First-principles data

With PET-OMAD-S+D3(BJ) (machine-learned potential), we obtain for MgCd2HgSe4 (space group Pmm2) a lowest optical phonon at the zone centre (negative if imaginary) of 21.43 cm⁻¹, a mean lattice thermal conductivity at 300 K of 1.032 W/(m K) and a mean lattice thermal conductivity at 300 K with a single isotope of each element of 1.040 W/(m K).

With vdW-DF3-opt2, we obtain for Mo₃Rh₂Pt intermetallic (space group P-6m2) an elastic constant C33 of 522.7 GPa, an elastic constant C44 of 136.4 GPa, a Poisson's ratio (Hill average) of 0.329, a longitudinal speed of sound in a polycrystal of 5.731 km/s, a transverse speed of sound in a polycrystal of 2.896 km/s and an elastic Debye temperature of 394.1 K.

With HSE06, we obtain for TiWSi (space group P4/nmm) a calculated band gap of 0.00 eV.

With HSE06, we obtain for D019 Fe₃Ga (space group P6₃/mmc) (remark: doubtful; without LO-TO splitting) a top optical phonon of 299 cm⁻¹.

Calculations on Li₂Cd₂PAs (space group R3m) with PBEsol yield an energy of formation of -0.46 eV per atom.

With SevenNet-l3i5 (machine-learned potential), we obtain for the sodium lithium antimonide NaLi₂Sb (space group Fm-3m) a lowest optical phonon at the zone centre (negative if imaginary) of 102.5 cm⁻¹.

Measurements on AgAlO2 (Pna21) find a volume of 12.73 Å³/atom (diffraction). Calculations on AgAlO2 (space group Pna21) with MACE-MPA-0 (machine-learned potential) yield a volume of 13.3 Å³ per atom.

With PBEsol, we obtain for the yttrium scandium aluminum nitride YScAl₂N₄ (space group C2/m) (-1.2% biaxial strain in the (010) plane) an energy relative to the unstrained cell of 4.100 meV/atom and a mean in-plane stress, positive in tension of -5.299 GPa.